crystal & symmetry & system & functional & volume [Å³/atom] & measured \\
\hline
tetragonal lanthanum dicarbide & I4/mmm & - & DFT-LDA & 16 & volume = 16.95 Å³/atom (diffraction) \\
Ba$_{3}$Al$_{3}$SiGe$_{2}$H$_{3}$ & R3 & - & DFT (PBE) & 22 & - \\
Zr2HfCN2 & I4/mmm & - & PET-OMAD-S (machine-learned potential) & 12 & - \\
molybdenum & Im$\bar{3}$m & at 2.5 GPa & r2SCAN meta-GGA & 16 & Mo (Im-3m) at ambient pressure: volume = 15.58 Å³/atom (diffraction) \\
Ga$_{2}$AlN$_{3}$ & P3m1 & +3% biaxial strain in the (0001) plane & r2SCAN meta-GGA & 12 & - \\
hexagonal rhenium diboride & P6$_{3}$/mmc & -1% uniaxial strain along [0001] & DFT (PBEsol) & 9 & unstrained ReB2 (P63/mmc): volume = 9.08 Å³/atom (diffraction) \\
zinc-blende SiGe & F$\bar{4}$3m & - & DFT (PBEsol) & 21 & - \\
hcp rhenium & P6$_{3}$/mmc & at 7.5 GPa & rev-vdW-DF2 & 14 & Re (P63/mmc) at ambient pressure: volume = 14.71 Å³/atom (diffraction) \\
RuO2 & P42/mnm & - & DFT-LDA & 10 & volume = 10.45 Å³/atom (diffraction) \\
La$_{3}$YN & Pm$\bar{3}$m & - & r2SCAN meta-GGA & 29 & - \\
SiGe$_{7}$ & P$\bar{4}$3m & - & Tersoff (force field) & 22 & - \\
zincblende magnesium telluride & - & - & DFT-LDA & 32 & MgTe (P63mc): volume = 32.42 Å³/atom (diffraction) \\
cristobalite-type BPO4 & I-4 & -1.5% biaxial strain in the (100) plane & optB88-vdW & 10 & unstrained BPO4 (I-4): volume = 10.38 Å³/atom (diffraction) \\
diyttrium carbide & R$\bar{3}$m & - & r2SCAN meta-GGA & 23 & volume = 22.71 Å³/atom (diffraction) \\
LiPN$_{2}$ & I$\bar{4}$2d & at 10 GPa & DFT (PBEsol) & 9 & LiPN2 (I-42d) at ambient pressure: volume = 9.31 Å³/atom (diffraction) \\
AlB2-type HfB2 & P6/mmm & - & r2SCAN meta-GGA & 10 & volume = 9.90 Å³/atom (diffraction) \\